- GeAs2 (Pbam): DFT (r2SCAN) bulk modulus B0 19 GPa
- ReWVNb3B4 (Pm): DFT (r2SCAN) bulk modulus B0 294 GPa
- Hf2ThS6 (P-31m): r2SCAN+D4 bulk modulus B0 32 GPa
- SnPd4NiSi (P4/mmm): DFT (r2SCAN) bulk modulus B0 176 GPa
- MgS (P4): DFT (r2SCAN) bulk modulus B0 74 GPa [lab value: MgS (Fm-3m): bulk modulus 78.9 GPa (powder, high-pressure equation of state)]
- CdTe (P4/nmm): r2SCAN+rVV10 bulk modulus B0 22 GPa [lab value: CdTe (zincblende, F-43m): bulk modulus 42 GPa (powder, high-pressure XRD)]
- Rh2AgSe4 (C2/m): r2SCAN+rVV10 bulk modulus B0 108 GPa
- Pd29NiCs2S4 (P1): DFT (r2SCAN) bulk modulus B0 74 GPa